DFT results

## Al2O3 (space group R-3), (11-20) surface, 9.6 Å film
HSE06@PBE results
VBM depth below vacuum: 8.65 eV

## In2 N4 Sc1 Y1 (010) surface (space group Cm, monoclinic), slab thickness = 8.3 Å
r2SCAN results
VBM depth below vacuum: 3.98 eV

## As1 P1 Si1 Zn1 (11-20) surface (space group R3m, rhombohedral), slab thickness = 7.8 Å
PBEsol results
VBM depth below vacuum: 4.99 eV

## Ba1 Na1 P1 (10-10) surface (space group P-62m, hexagonal), slab thickness = 20.4 Å
PBEsol results
VBM depth below vacuum: 2.37 eV

## MgZnTe2 (space group P3m1), (11-20) surface, 8.8 Å film
PBEsol results
VBM depth below vacuum: 5.62 eV

## Ga2 S1 Se1, two-dimensional (2D) nanosheet
PW91 results
remark: doubtful
VBM depth below vacuum: 5.90 eV

## Ge1 O4 Sn1 (100) surface (space group Cmmm, orthorhombic), slab thickness = 6.5 Å
PBE+D3 results
VBM depth below vacuum: 8.15 eV

## Cl2 N2 Ti1 Zr1 (space group P2/m, monoclinic), two-dimensional (2D) nanosheet, 2-layer-thick film
r2SCAN results
VBM depth below vacuum: 6.91 eV

## ZrGeO4 (space group I41/a), (001) surface, 5.3 Å film
PBEsol results
VBM depth below vacuum: 7.41 eV

## zinc-blende SnC (110) surface (space group F-43m, cubic), 7.2 Å thick hydrogen-passivated film
PBE results
VBM depth below vacuum: 4.61 eV

## SnGeSeTe (space group Pmc21), sheet, 2 layers
LDA results
remark: doubtful
VBM depth below vacuum: 4.61 eV

## rock-salt CaTe (space group Fm-3m), (001) surface, 15.7 Å film
r2SCAN results
VBM depth below vacuum: 4.82 eV

## Sb2 Te3, two-dimensional (2D) nanosheet
HSE06@PBE results
VBM depth below vacuum: 5.00 eV

## N1 Sc1, thin (001)-oriented layer, thickness ~9 Å, In replacing the outermost Sc atoms
TPSS results
VBM depth below vacuum: 3.87 eV

## BVS4 (space group I-4), (100) surface, 10.1 Å film
PBE results
VBM depth below vacuum: 5.24 eV

## α-quartz GeO2 (space group P3121), (0001) surface, 11.2 Å film
LDA results
VBM depth below vacuum: 8.55 eV

## alpha-cristobalite-like CO2 (space group P41212), (001) surface, 12.7 Å film
PBE results
VBM depth below vacuum: 9.15 eV

## Al1 As4 Ga3 (11-20) surface (space group P3m1, trigonal), slab thickness = 8.0 Å
WC results
VBM depth below vacuum: 5.24 eV

## Al1 As1 Ga1 N1 (11-20) surface (space group P3m1, trigonal), slab thickness = 7.1 Å
LDA results
VBM depth below vacuum: 5.03 eV

## Pb1 S1 Sn1 Te1 (11-20) surface (space group R3m, rhombohedral), slab thickness = 4.4 Å
HSEsol results
VBM depth below vacuum: 5.21 eV

## In2PAs (space group R3m), (11-20) surface, 6.4 Å film
PBE results
VBM depth below vacuum: 5.05 eV

## tetragonal SrTiO3 (100) surface, slab thickness = 8.2 Å
PBEsol results
VBM depth below vacuum: 6.21 eV
expt.: SrTiO3 (cubic perovskite, Pm-3m): ionisation energy 7.5 eV ((001) face, photoelectron spectroscopy)

## Ga1 In1 Se2 (space group Pm, monoclinic), two-dimensional (2D) nanosheet, number of layers: 1
PBE+D3(BJ) results
VBM depth below vacuum: 5.81 eV

## diamond-cubic Ge (311) surface, 7.0 Å thick hydrogen-passivated film
PBEsol results
VBM depth below vacuum: 4.85 eV